Simulation summary

* BeCd3S4 in I-42m, No. 121, +2% uniaxial strain along [110]: hybrid DFT (HSE06) lattice parameter a 5.692 Å, lattice constant c 10.99 Å, D_calc 4.427 g/cm3, average nearest-neighbor distance ⟨dNN⟩ 2.290 Å, smallest first-neighbour distance of sulfur 2.131 Å, maximum first-shell bond length around sulfur 2.144 Å
* Ca7Bi3O2 in I4/mmm, No. 139, +1.6% biaxial strain in the (001) plane: DFT (r2SCAN) lattice parameter a 4.806 Å, lattice constant c 26.37 Å, D_calc 5.122 g/cm3, average nearest-neighbor distance ⟨dNN⟩ 2.689 Å, smallest first-neighbour distance of bismuth 3.232 Å, maximum first-shell bond length around bismuth 3.447 Å
* MnPdN2 in I-42d: DFT (r2SCAN) lattice parameter a 4.579 Å, lattice constant c 8.467 Å, D_calc 7.086 g/cm3, average nearest-neighbor distance ⟨dNN⟩ 1.861 Å
* Al3Sc2In2N7 in I4/mmm, No. 139, +1.5% biaxial strain in the (001) plane: DFT (r2SCAN) lattice parameter a 3.182 Å, lattice constant c 29.97 Å, D_calc 5.458 g/cm3, average nearest-neighbor distance ⟨dNN⟩ 2.037 Å, smallest first-neighbour distance of nitrogen 1.893 Å, maximum first-shell bond length around nitrogen 2.385 Å
* Ni3Pd3InSn in Pm, No. 6, +2% biaxial strain in the (010) plane: DFT (r2SCAN) lattice parameter a 5.600 Å, unit cell dimension b 4.317 Å, lattice constant c 5.624 Å, D_calc 10.25 g/cm3, average nearest-neighbor distance ⟨dNN⟩ 2.653 Å, smallest first-neighbour distance of indium 2.700 Å
* ordered Cd0.25Zn0.75O in P-4m2, No. 115, -0.75% biaxial strain in the (001) plane: hybrid DFT (HSE06) lattice parameter a 3.290 Å, lattice constant c 9.592 Å, D_calc 5.958 g/cm3, average nearest-neighbor distance ⟨dNN⟩ 2.014 Å, smallest first-neighbour distance of oxygen 1.989 Å, maximum first-shell bond length around oxygen 2.186 Å
* Pt2In in P63/mmc, No. 194, +2% biaxial strain in the (0001) plane: DFT (r2SCAN) lattice parameter a 4.639 Å, lattice constant c 5.594 Å, D_calc 16.09 g/cm3, average nearest-neighbor distance ⟨dNN⟩ 2.718 Å, smallest first-neighbour distance of platinum 2.678 Å, maximum first-shell bond length around platinum 3.021 Å
* TiNi2Pd in P4/mmm, No. 123: DFT (r2SCAN) lattice parameter a 3.713 Å, lattice constant c 3.654 Å, D_calc 8.954 g/cm3, average nearest-neighbor distance ⟨dNN⟩ 2.605 Å
* Ti2Sn2S5Se3 in P3m1, No. 156, at 2 GPa: HSE06+D3 lattice parameter a 3.555 Å, lattice constant c 23.16 Å, D_calc 4.783 g/cm3, average nearest-neighbor distance ⟨dNN⟩ 2.506 Å, mean distance between the titanium site and the 6 closest atoms 2.490 Å
* TaNbW2 in Fm-3m: DFT (r2SCAN) lattice parameter a 6.460 Å, D_calc 15.81 g/cm3, average nearest-neighbor distance ⟨dNN⟩ 2.797 Å
* Cl in Cmce, No. 64: HSE06+D3 lattice parameter a 6.753 Å, unit cell dimension b 4.447 Å, lattice constant c 8.412 Å, D_calc 1.864 g/cm3, average nearest-neighbor distance ⟨dNN⟩ 1.971 Å, smallest first-neighbour distance of chlorine 1.971 Å [experiment: a = 6.24, b = 4.48, c = 8.26 Å (113 K, diffraction, on the paper's own axes), density = 2.09 g/cm³ (solid, solidified gas)]
* Hg2Cd6S7Se in P3m1, No. 156: hybrid DFT (HSE06) lattice parameter a 4.200 Å, lattice constant c 27.34 Å, D_calc 5.483 g/cm3, average nearest-neighbor distance ⟨dNN⟩ 2.563 Å, smallest first-neighbour distance of cadmium 2.554 Å, maximum first-shell bond length around cadmium 2.619 Å
* Y2FeC in Immm, No. 71: DFT-PBEsol lattice parameter a 3.499 Å, unit cell dimension b 3.632 Å, lattice constant c 12.64 Å, D_calc 5.081 g/cm3, average nearest-neighbor distance ⟨dNN⟩ 2.110 Å, smallest first-neighbour distance of iron 1.816 Å
* SrTi3O7 in P21/m, No. 11, +1% uniaxial strain along [100]: DFT (r2SCAN) lattice parameter a 6.710 Å, unit cell dimension b 3.800 Å, lattice constant c 10.71 Å, D_calc 4.215 g/cm3, average nearest-neighbor distance ⟨dNN⟩ 1.904 Å, smallest first-neighbour distance of oxygen 1.772 Å
* 4H-ZnS in P63mc, No. 186, -0.5% biaxial strain in the (11-20) plane: hybrid DFT (HSE06) lattice parameter a 3.825 Å, lattice constant c 12.49 Å, D_calc 4.072 g/cm3, average nearest-neighbor distance ⟨dNN⟩ 2.343 Å, smallest first-neighbour distance of sulfur 2.342 Å, maximum first-shell bond length around sulfur 2.348 Å [experiment: unstrained ZnS (4H, P63mc): a = 3.814, c = 12.46 Å; unstrained ZnS (phase not stated): density = 4.087 g/cm³ (298 K)]
* SrPtIn in Pnma, No. 62: DFT (r2SCAN) lattice parameter a 7.608 Å, unit cell dimension b 4.558 Å, lattice constant c 8.481 Å, D_calc 8.978 g/cm3, average nearest-neighbor distance ⟨dNN⟩ 2.945 Å